Calculated properties

Crystal & Symmetry & Functional & Cell volume per atom [Å³ per atom] & measured \\
\hline
orthorhombic cerium silicide Ce$_{3}$Si$_{4}$ & Immm & DFT (r2SCAN) & 22.5 & - \\
NpNiB4 & I4/mmm & DFT (r2SCAN) & 10.1 & - \\
orthorhombic actinium bismuth iron oxide AcBiFe$_{2}$O$_{6}$ & Imm2 & r2SCAN+U & 12.8 & - \\
orthorhombic tungsten cobalt silicide WCoSi & Cmcm & r2SCAN+rVV10 & 11.9 & - \\
TiH3 & Pnnm & DFT (r2SCAN) & 5.8 & - \\
α-Li$_{3}$BN$_{2}$ & - & r2SCANh & 9.2 & volume 9.45 Å³/atom (diffraction) \\
orthorhombic HoScO$_{2}$Cl$_{2}$ & Pmma & r2SCAN+rVV10 & 16.3 & - \\
orthorhombic rubidium lead chloride RbPbCl$_{3}$ & Pnma & r2SCAN+rVV10 & 29.4 & - \\
ScF3 & Pm-3m & DFT (r2SCAN) & 16.4 & volume 16.15 Å³/atom (300 K, diffraction) \\
orthorhombic Be$_{3}$SeBr$_{4}$ & I2$_{1}$2$_{1}$2$_{1}$ & DFT (PBE) & 27.1 & - \\
KCuZnS2 & I-4m2 & r2SCAN+rVV10 & 19.5 & - \\
rock-salt ThP & - & DFT (r2SCAN) & 25.3 & volume 24.69 Å³/atom (diffraction) \\